Simulation summary

| Crystal | Space group | Case | experimental value | Theory | Calculated smallest direct gap [eV] |
|---|---|---|---|---|---|
| Tl2HfBr2I4 | C2/m, monoclinic | - | - | DFT (LDA) | 1.962 |
| Ag2ZnGeSe4 | I-42m, tetragonal | - | - | GW (G0W0 from r2SCAN) | 0.770 |
| HfZr2TiO8 | P-42m, tetragonal | - | - | DFT-HSE06 | 5.173 |
| HfTi2GeC4 | P3m1 | on the lattice of HfTi2SiC4 | - | DFT-HSE06 | 1.574 |
| CuAl3As2Se2 | P-4m2, tetragonal | on the lattice of CuAl3As2Te2 | - | DFT-HSE06 | 1.488 |
| Ga2Te5 | I4/m, tetragonal | - | Ga2Te5 (I4/m): smallest direct gap = 1.36 eV (film, optical absorption corrected for scattering) | SCAN0 | 2.459 |
| Rb2CaMgAs2 | P-4m2 | on the lattice of K2CaMgAs2 | - | DFT-HSE06 | 2.152 |
| CaI2 | R-3m | - | - | M05 | 6.327 |
| AlNbO4 | I-4m2, tetragonal | - | - | DFT-r2SCAN | 2.254 |
| CaCdAsCl | R-3m | - | - | rVV10 | 0.883 |
| Zn2InAl3O8 | R-3m, rhombohedral | - | - | DFT-r2SCAN | 3.631 |
| Na2Mg2PAs | P4mm, tetragonal | - | - | DSH | 2.292 |